First-principles data

* Sc5Ga2N7 in R-3m, +1% biaxial strain in the (0001) plane: PET-OMat-S+D3(BJ) (machine-learned potential) strain energy per atom 3.149 meV per atom, mean in-plane normal stress in the tension-positive convention 4.644 GPa
* Co2HfGa2 in I4/mmm: r2SCAN+rVV10 (remark: doubtful: it includes the strain energy of another functional's geometry) formation energy per atom -0.23 eV per atom
* ZrTi3Nb2N6 in P4/mmm, under uniaxial strain of +1.5% in the [100] direction: PET-MAD-S 1.6 (machine-learned potential) atomic volume 10.5 Å^3/atom
* Al2InGaO6 in P-3m1: LDA harmonic mean of the directional hole effective masses 1.469 m₀
* Ge4S3Se5 in C2, +1% equibiaxial strain in (001): PBE d_max from Ge to its first coordination shell 2.401 angstrom, (001) out-of-plane strain -0.239 %
* CuAu-ordered InGaP2: r²SCAN atomic volume 22.9 Å^3/atom
* Nb2SeS in P-6m2: r2SCAN+D3(BJ)-ATM near-Fermi-level density of states (DOS, window half-width ≈ 0.2 eV) 0.693 states/eV per atom, mean Fermi speed 4.825 10⁵ m/s
* In3P2As in I-4m2: r²SCAN elastic stiffness constant C33 93.14 GPa, elastic stiffness constant C44 43.37 GPa, Poisson's ratio (Voigt–Reuss–Hill average) 0.284, empirical-model Hv 4.929 GPa, v_L (polycrystal) 4.648 km/s, polycrystalline shear wave velocity 2.554 km/s
* Mg2SSe in P3m1, +2% axial strain along [0001] at fixed cross-section: GW (G0W0@PBE) calculated smallest direct gap 4.269 eV
* Na2IrO3 (sodium iridate) in C2/m, under uniaxial strain of -2.4% in the [010] direction: PBEsol d_max from Ir to its first coordination shell 2.040 angstrom, ⟨ε_⊥⟩ 0.723 %
* FePd2PtNi4 in P4mm: PBE magnetic moment per atom 0.83 Bohr magnetons per atom
* WSSe, ultrathin sheet: HSEsol (remark: doubtful) CBM depth below vacuum 3.14 eV
* WMoC2 in P63/mmc, +1.5% biaxial strain in the (0001) plane: r²SCAN calculated electronic band gap 0.00 eV; vs measured: unstrained WMoC2 (hexagonal, P-6m2): band gap = 0 eV (a metal, no gap)
* Mg2GeSnO6 in Cc, +1.5% biaxial strain parallel to (100), zero out-of-plane strain: r²SCAN calculated smallest direct gap 2.806 eV
* MnNi in Amm2: LDA near-Fermi-level density of states (DOS, window half-width ≈ 0.4 eV) 1.434 states/eV per atom, highest spin moment of any atom 0.006 Bohr magnetons
* Co2B (dicobalt boride) in I4/mcm: LDA near-Fermi-level density of states (DOS, window half-width ≈ 0.2 eV) 1.109 states/eV per atom, spin polarization near the Fermi level -46.09 %, highest spin moment of any atom 0.713 Bohr magnetons; vs measured: ordered moment = 0.8 μB (tetragonal CuAl2-type, for Co)
* Cd4HgS2Te3 in Cm, -1% equibiaxial strain in (100): MACE-MPA-0 (machine-learned potential) strain energy per atom 1.176 meV per atom, mean in-plane normal stress in the tension-positive convention -0.585 GPa
* BaSrFeBiO6 in F-43m, under uniaxial strain of -0.5% in the [110] direction: PBEsol (remark: not the ground state) calculated electronic band gap 0.00 eV
* BaLa2TiO6 in R32: PBE atomic volume 18.2 Å^3/atom
* TaPt3S6Se2 in P2/m, +1% equibiaxial strain in (100): PBE+D3(BJ) atomic volume 19.1 Å^3/atom
* rutile titania in P4_2/mnm, under uniaxial strain of +1% in the [100] direction: GFN1-xTB (tight binding) atomic volume 9.3 Å^3/atom; vs measured: unstrained TiO2 (P42/mnm): volume = 10.41 Å³/atom (diffraction)
* HfWV2O8 in P2: PBE near-Fermi-level density of states (DOS, window half-width ≈ 0.4 eV) 0.535 states/eV per atom, spin polarization near the Fermi level 86.61 %, highest spin moment of any atom 1.481 Bohr magnetons
* ZrTi2O6 in C222: MACE-MPA-0 (machine-learned potential) formation energy per atom -3.19 eV per atom
* IrCoNi2Si8 in P4mm: optB88-vdW near-Fermi-level density of states (DOS, window half-width ≈ 0.4 eV) 0.233 states/eV per atom